DFT results

Hf4AuGaN2 (P-6m2, no. 187) was studied in LDA (remark: doubtful: it includes the strain energy of another functional's geometry), where its formation energy per atom equals -1.33 eV per atom. Within PET-MAD-S 1.6 (machine-learned potential), BaSr3SSe3 (Pmmm, no. 47) is found to have a volume of 31.4 A^3/atom. D022 TaPd3 (I4/mmm, no. 139) (+3.6% axial strain along [100] at fixed cross-section) was studied in EAM (force field) (remark: without LO-TO splitting), where its highest Γ-point phonon frequency equals 170 cm-1. MnRh2Al3 (P4/mmm, no. 123) (+0.75% biaxial strain parallel to (001)) was studied in revTPSS, where its DOS near E_F (about ±0.2 eV) equals 0.331 states/eV per atom, its spin polarization near the Fermi level equals 10.44 % and its maximum spin magnetic moment on a single atom equals 2.448 μB. Au2ZnSiSe4 (I-4, no. 82) was studied in MACE-MPA-0 (machine-learned potential), where its formation energy per atom equals -0.26 eV per atom. ZnPdCu2 (P4/mmm) was studied in r2SCAN+SOC, where its volume equals 12.8 A^3/atom. Within PBEsol, Pd2Ga3 (P-3m1, no. 164) is found to have a lowest zone-centre optic mode frequency (negative when imaginary) of 99.94 cm-1. Mn2CSb (P63/mmc) (on the lattice of Nb2CSb) was studied in HSE06, where its lowest zone-centre optic mode frequency (negative when imaginary) equals 47.10 cm-1. Within HSE06, MgZn3Se2Te2 (P3m1, no. 156) (at 2 GPa) is found to have a volume of 26.1 A^3/atom. VMnAl (I4mm) was studied in HSE06, where its formation energy per atom equals 0.20 eV per atom. Within r²SCAN, Cu3Au-type VPt3 (+3% axial strain along [001] at fixed cross-section) is found to have a DOS near E_F (about ±0.2 eV) of 0.942 states/eV per atom, an average Fermi velocity of 2.873 10⁵ m/s, a spin polarization near the Fermi level of 58.35 %, a maximum spin magnetic moment on a single atom of 1.773 μB, a strain energy of 14.39 meV atom⁻¹ and a stress along the uniaxial loading direction (positive for tension) of 9.999 GPa. In the lab, unstrained VPt3 (phase not stated) shows an ordered moment of 1 μB (for V, 1.7 K, atomically ordered). Ti2ZnNi3Al2 (P-4m2, no. 115) was studied in MACE-MPA-0 (machine-learned potential), where its G_Hill equals 54.22 GPa, its Young's modulus E in the Hill approximation equals 144.9 GPa, its c11 equals 248.0 GPa, its c12 equals 67.67 GPa, its c13 equals 130.0 GPa and its c33 equals 179.0 GPa. NaIrSe2 (P-3m1, no. 164) was studied in rSCAN, where its calculated band gap equals 1.10 eV. IrO2 (P42/mnm, no. 136) (+2% strain applied along the [110] axis) was studied in r²SCAN, where its cell length a equals 4.531 angstrom, its unit-cell parameter c equals 3.143 angstrom, its theoretical density equals 11.54 g/cm³, its mean nearest-neighbour distance equals 1.971 angstrom, its minimum first-shell coordination distance d_min of Ir equals 1.952 angstrom and its longest Ir–neighbour distance in the first coordination sphere equals 2.006 angstrom. In the lab, unstrained IrO2 (rutile, P42/mnm) shows a = 4.499, c = 3.153 Å (300 K, synchrotron powder XRD). In the lab, unstrained IrO2 (tetragonal, P42/mnm) shows a density of 11.7 g/cm³ (298 K). Zr2Ga (I4/mcm, no. 140) was studied in r²SCAN, where its volume equals 20.4 A^3/atom. As measured, it has a volume of 20.39 Å³/atom (diffraction). Within PBEsol, Li3SbS3Te (R3m) is found to have a formation energy per atom of -0.69 eV per atom. Cs3ZnF6 (P-1, no. 2) was studied in r²SCAN, where its lowest zone-centre optic mode frequency (negative when imaginary) equals 28.21 cm-1. VPbO2 (R-3m, no. 166) (+3% axial strain along [1-100] at fixed cross-section) was studied in CHGNet 0.3.0 (machine-learned potential), where its strain energy equals 3.314 meV atom⁻¹ and its stress along the uniaxial loading direction (positive for tension) equals 2.952 GPa. Ta2Pt3 (I4/mmm, no. 139) was studied in r²SCAN, where its volume equals 16.5 A^3/atom. CdAlSbSe (R3m) (-1.2% biaxial strain in the (0001) plane) was studied in PBEsol, where its strain energy equals 2.833 meV atom⁻¹ and its mean biaxial stress (tension positive) equals -1.245 GPa. Ba4AsBiO (I4mm, no. 107) was studied in HISS, where its conduction-band effective mass equals 0.26 mₑ. Within HSE06, Nb2CuGe (P4/mmm) is found to have a bulk modulus of 176 GPa. MgRhZn (I4mm, no. 107) was studied in SCAN+rVV10, where its formation energy per atom equals -0.47 eV per atom. Within HISS, TaV3Ga2C2 (P3m1, no. 156) is found to have a DOS near E_F (about ±0.2 eV) of 0.395 states/eV per atom.